{"compound": "tetragonal RuV2O6", "space_group": "P42/mnm", "method": "DFT-r2SCAN", "volume [Å³ per atom]": 9.9}
{"compound": "trigonal Rb5Tl2In2I9", "space_group": "P-3m1", "method": "DFT-r2SCAN", "volume [Å³ per atom]": 47.4}
{"compound": "orthorhombic Rb5I4Br", "space_group": "Amm2", "method": "r2SCAN+rVV10", "volume [Å³ per atom]": 50.5}
{"compound": "orthorhombic CaYbHf2O6", "space_group": "Pmn21", "method": "r2SCANh", "volume [Å³ per atom]": 12.7}
{"compound": "CsB2F7", "space_group": "P-1", "method": "DFT-PBEsol", "volume [Å³ per atom]": 17.7}
{"compound": "Zr(BH4)4", "space_group": "P-43m", "method": "r2SCAN+rVV10", "volume [Å³ per atom]": 9.1, "lab value": "volume = 9.48 Å³/atom (100 K, diffraction)"}
{"compound": "triclinic Ag2RuO2(AsO4)", "space_group": "P-1", "method": "DFT-PBEsol", "volume [Å³ per atom]": 13.0}
{"compound": "Be4MoO3N2", "space_group": "P3m1", "method": "DFT-r2SCAN", "volume [Å³ per atom]": 7.7}
{"compound": "monoclinic copper germanium selenide", "space_group": "C2", "method": "DFT-r2SCAN", "volume [Å³ per atom]": 21.8, "lab value": "Cu2GeSe3 (Cc): volume = 21.48 Å³/atom (293 K, diffraction)"}
{"compound": "triclinic Ca2Hf5O12", "space_group": "P1", "system": "no spin", "method": "DFT-PBE", "volume [Å³ per atom]": 12.7}
{"compound": "orthorhombic Pd3Sb", "space_group": "Pmmn", "method": "DFT-r2SCAN", "volume [Å³ per atom]": 16.2}
{"compound": "orthorhombic TiIrGe", "space_group": "Pnma", "method": "DFT-r2SCAN", "volume [Å³ per atom]": 15.2}
{"compound": "trigonal Ca3U2Cl12", "space_group": "P-3", "method": "r2SCAN+rVV10", "volume [Å³ per atom]": 24.1}
{"compound": "Th2BrCl7", "space_group": "P1", "method": "r2SCAN+rVV10", "volume [Å³ per atom]": 27.0}
{"compound": "orthorhombic EuAuCd", "space_group": "Pnma", "method": "DFT-PBE", "volume [Å³ per atom]": 25.4, "lab value": "volume = 24.91 Å³/atom (diffraction)"}
{"compound": "tetragonal Pa3U", "space_group": "I4/mmm", "method": "DFT-PBE", "volume [Å³ per atom]": 23.7}
{"compound": "Sr2HgF6", "space_group": "P-62m", "method": "DFT-r2SCAN", "volume [Å³ per atom]": 13.9}
{"compound": "monoclinic BaHgBO3", "space_group": "C2/m", "method": "DFT-r2SCAN", "volume [Å³ per atom]": 18.2}
{"compound": "cubic Na4MnH6", "space_group": "Im-3m", "method": "DFT-r2SCAN", "volume [Å³ per atom]": 13.5}
{"compound": "orthorhombic Cu2CdS2", "space_group": "C222", "method": "DFT-r2SCAN", "volume [Å³ per atom]": 21.4}
{"compound": "tetragonal Ag2NdO4", "space_group": "I41/a", "method": "DFT-PBE", "volume [Å³ per atom]": 13.7}
{"compound": "rhombohedral Y2NbBe4S", "space_group": "R-3m", "method": "DFT-r2SCAN", "volume [Å³ per atom]": 15.7}
{"compound": "orthorhombic CaGdCrO4", "space_group": "Aem2", "method": "DFT-r2SCAN", "volume [Å³ per atom]": 12.1}
{"compound": "monoclinic (C4H8O2)(C2I2)", "space_group": "C2/m", "method": "r2SCAN+D4", "volume [Å³ per atom]": 13.1}
{"compound": "cubic GdXeBr3", "space_group": "I4132", "method": "r2SCAN+rVV10", "volume [Å³ per atom]": 39.5}
{"compound": "monoclinic Cs2KMnO4", "space_group": "P21/m", "method": "DFT-r2SCAN", "volume [Å³ per atom]": 21.3}
{"compound": "orthorhombic sodium metasilicate", "space_group": "Cmc21", "method": "DFT-PBE", "volume [Å³ per atom]": 13.3, "lab value": "volume = 12.58 Å³/atom (diffraction)"}
{"compound": "trigonal CoTi3S6", "space_group": "P-31c", "method": "DFT-r2SCAN", "volume [Å³ per atom]": 17.1}
{"compound": "CrRe3B2", "space_group": "Cmcm", "method": "DFT-r2SCAN", "volume [Å³ per atom]": 11.0}
{"compound": "monoclinic NiFeO(SO4)", "space_group": "C2/c", "method": "r2SCAN+U", "volume [Å³ per atom]": 11.3}
{"compound": "orthorhombic RuInGa", "space_group": "Fdd2", "method": "DFT-r2SCAN", "volume [Å³ per atom]": 16.3}
{"compound": "CuMoF8", "space_group": "P21", "method": "r2SCAN+U", "volume [Å³ per atom]": 14.6}